r²SCAN+rVV10 predicts that NiCO3 [R-3c] (spins ferromagnetic) has a magnetization M of 0.40 μB per atom.
DFT (PBE) gives G-phase Ge7Ni16Ta6 a magnetization M of 0.00 μB per atom.
r2SCAN meta-GGA gives EuSr [Cmmm] (strained +3% in shear between [010] and [001]) a magnetization M of 0.00 μB per atom.
DFT (PBE) predicts that FeO6RuSc2 [R3] has a magnetization M of 0.40 μB per atom.
TPSS predicts that Mn3AlC [Pm-3m] (spins alternating (111) planes) has a magnetization M of 0.00 μB per atom. Measurements on Mn3AlC (Pm-3m) find a saturation moment per atom of 0.756 μB.
r2SCAN meta-GGA predicts that Nd2O4Pt [Fmmm] has a magnetization M of 0.00 μB per atom.
DFT-LDA predicts that C14 Fe2Sc ((0001)-plane biaxial strain: +2%) has a magnetization M of 0.75 μB per atom. Experimentally, Fe2Sc (P63/mmc) has a net moment of 0.773 μB/atom (at 4 K, from magnetisation isotherms, on a powder).
PBE+U gives GdLiO8Pt6 [Pm-3] a magnetization M of 0.44 μB per atom.
DFT-LDA gives FeNbSe4 [P-6m2] a magnetization M of 0.24 μB per atom.
r2SCAN meta-GGA gives Fe3Li3NbO8 [R-3m] a magnetization M of 0.93 μB per atom.
DFT (PBE) gives ilmenite-type manganese metastannate (+3% biaxial (0001) strain at constant perpendicular cell length) a magnetization M of 0.00 μB per atom.
DFT (PBEsol) predicts that CoNi2TeO6 [R3] has a magnetization M of 0.30 μB per atom.
PW91 gives bismuth iron oxide [P4mm] (remark: not the ground state) a magnetization M of 0.97 μB per atom. Measurements on BiFeO3 (perovskite) find a saturation moment per atom of 0.01 μB (in a saturating field, 5 K, weak ferromagnetism of canted antiferromagnet, epitaxial film, SQUID magnetometry).
revPBE predicts that V2TaNbO8 [Immm] has a magnetization M of 0.33 μB per atom.
DFT (PBEsol) predicts that clinopyroxene CaCoO6Si2 (+1% axial strain in the [010] direction) has a magnetization M of 0.30 μB per atom.
HSE06 hybrid DFT predicts that an isolated sheet of CrGeTe3 (isotropic in-plane strain of +3.2%) has a magnetization M of 0.60 μB per atom.
WC gives NiO [Fm-3m] (-1.2% biaxial strain in the (001) plane) (remark: not the ground state; doubtful) a magnetization M of 0.83 μB per atom.
DFT (PBE) gives AlFe2W [I4/mmm] a magnetization M of 0.00 μB per atom.
RPBE gives C2Fe3Ga2V3 [P-4m2] a magnetization M of 0.48 μB per atom.
DFT (PBEsol) predicts that NdGa [Cmcm] has a magnetization M of 1.87 μB per atom.
DFT (PBE) gives Co2Fe2NiPt [P4mm] ((001)-plane biaxial strain: +2.4%) a magnetization M of 1.65 μB per atom.
DFT (PBEsol) predicts that O4TiV [P21/c] ((001)-plane biaxial strain: -1.5%) has a magnetization M of 0.17 μB per atom.
r2SCAN meta-GGA predicts that PrY [R-3m] (remark: not the ground state) has a magnetization M of 1.38 μB per atom.
AM05 gives half-Heusler MnPdSb (magnetic moments reversed on every other (111) plane) a magnetization M of 0.00 μB per atom. In the lab, MnPdSb (C1b, F-43m) shows a saturation moment per atom of 1.32 μB.